* LiAlSiS4 [No. 82]: r2SCAN volume per atom 21.2 Å³/atom
* C15H26O3S [No. 1], at a pressure of 0.5 GPa: r2SCAN+D3(BJ) (remark: doubtful: the cell isn't fully relaxed) volume per atom 7.8 Å³/atom; vs measured: C15H26O3S (P1) at ambient pressure: volume = 8.56 Å³/atom (293 K, diffraction)
* KMgAsO4 [No. 82]: SevenNet-0 (machine-learned potential) volume per atom 18.3 Å³/atom
* CsCl-type CoSi, under uniaxial strain of +0.5% in the [111] direction: r2SCAN volume per atom 10.7 Å³/atom
* La2BiTe [No. 67]: r2SCAN+SOC volume per atom 35.5 Å³/atom
* GaScN2 [P-3m1]: rev-vdW-DF2 volume per atom 12.3 Å³/atom
* Re2Ag [Fmmm]: r2SCAN volume per atom 15.8 Å³/atom
* CaTl2Bi2 [No. 63]: PBEsol volume per atom 29.4 Å³/atom
* Pb6SiGeO2 [P4/mmm]: HSE06 volume per atom 24.4 Å³/atom
* Sr2Bi2O7 [No. 74]: PBEsol volume per atom 15.1 Å³/atom
* CdSiO3 [R-3c]: BLYP+D3(BJ) volume per atom 9.5 Å³/atom; vs measured: CdSiO3 (P21/c): volume = 12.62 Å³/atom (293 K, diffraction)
* LaCoAl4 [No. 63]: PET-OMat-S (machine-learned potential) volume per atom 18.6 Å³/atom; vs measured: LaCoAl4 (Pmma): volume = 18.40 Å³/atom (diffraction)
* Sn5GePb4 [No. 8]: r2SCAN volume per atom 36.6 Å³/atom
* Hf6CN2 [No. 162], -0.5% isotropic strain within the (10-10) plane: PBEsol volume per atom 15.3 Å³/atom
* V4AgAuS8 [No. 8]: PBEsol volume per atom 18.5 Å³/atom
* CsNa2TaSe3O [No. 8], at a pressure of 1 GPa: r2SCAN volume per atom 27.6 Å³/atom
* Hf4MoN3 [No. 194]: mBEEF volume per atom 13.2 Å³/atom
* NiCu3Ru5 [No. 44]: r2SCAN volume per atom 12.6 Å³/atom
* NbMoTe4 [No. 164]: r2SCAN+rVV10 volume per atom 26.6 Å³/atom
* Ba3Cd2P4 [C2/m]: r2SCAN volume per atom 26.5 Å³/atom
* Nb2Ag [I4/mmm]: r2SCAN volume per atom 17.7 Å³/atom
* ScNbNi4Al2 [No. 187]: r2SCAN volume per atom 13.9 Å³/atom
* Cd2HgZnSe4 [Pm]: r2SCAN volume per atom 27.4 Å³/atom
* SnMg2F6 [No. 189], under uniaxial strain of +1% in the [0001] direction: PBEsol volume per atom 13.6 Å³/atom